According to r²SCAN+U, CuMnF₆ [P1̄] (element: Li) has a mean binding energy of lithium atoms occupying interstitial voids of 4.68 eV atom⁻¹, an average open-circuit voltage (OCV) for Li insertion of 4.68 V, a volumetric swelling on lithium uptake of 11.4 %, an inserted Li per f.u. of 1 and an energy above competing phases after full Li insertion of 38 meV per atom.
According to r²SCAN, CoZnAl₂ [P2₁/c] (treated as non-magnetic) has a theoretical band gap of 0.00 eV.
According to G0W0 with the Wannier-Mott model (from r²SCAN), MgZnS₂ [Pmc2₁] has a lowest direct excitonic transition energy from G₀W₀ and the Bethe–Salpeter equation of 4.36 eV.
According to r²SCAN+rVV10, Hf₃Te₂S₂Br₄ [P2/m] has a calculated density of 6.13 g/cm^3, an E_compound − E_competing phases of 37 meV per atom and a cohesive energy (E_coh) of 4.81 eV atom⁻¹.
In the lab, BaZrF6 (Cmme) shows a volume of 15.02 Å³/atom (293 K, diffraction). At the r²SCAN level, BaZrF6 [R-3] shows a volume per atom of 14.9 A^3/atom.
According to r²SCAN+U, Cs2KMoF6 [Fm-3m] (remark: the magnetic order is undecided) has a magnetization M of 0.30 μ_B/atom.
According to r²SCAN+rVV10, Cs₂NiFeO₄ [Cmc2₁] (remark: the magnetic order is undecided) has a largest site-resolved magnetic moment of 3.35 Bohr magnetons, a spontaneous magnetization of 0.16 T and a magnetic energy difference ΔE = E_other − EFM (lowest-energy other order) of -330 meV per magnetic atom.
At the PBE level, TaV₄SnC₃ [Pmn2₁] shows a magnetization M of 0.00 μ_B/atom.
At the HSE06 level, B₂SeS [R3̄m] shows a theoretical minimum vertical gap between the valence and conduction bands of 3.63 eV.
According to r²SCAN, NaY3Zr2C4 [R-3m] has a heat of formation of -0.53 eV atom⁻¹.
At the r²SCAN level, ScFeH₃ [Pm3̄m] shows a largest site-resolved magnetic moment of 1.53 Bohr magnetons, a spontaneous magnetization of 0.00 T, a magnitude of the spin polarisation P at the Fermi energy of 0.0 % and a magnetic energy difference ΔE = E_other − EFM (lowest-energy other order) of -33 meV per magnetic atom.
At the r²SCAN+rVV10 level, cubic Na3PSe4 [I-43m] shows a shear modulus of elasticity of 7.7 GPa and a Young's modulus of elasticity of 21.1 GPa.
In experiments on CuTe2Cl (P21/c), the volume is 27.39 Å³/atom (diffraction). At the r²SCAN+rVV10 level, CuTe₂Cl [P2₁/c] shows a volume per atom of 27.2 A^3/atom.
According to r²SCAN, Bi3O3(OH)F2 [P1] (no spin) has a volume per atom of 16.4 A^3/atom.
At the PBEsol level, Na2CrO4 [Fd-3m] (compare: structure) shows a GGA-PBEsol bandgap Eg of 2.72 eV.
At the r²SCAN level, NdMnPt₃B [P6/mmm] shows a heat of formation of -0.83 eV atom⁻¹.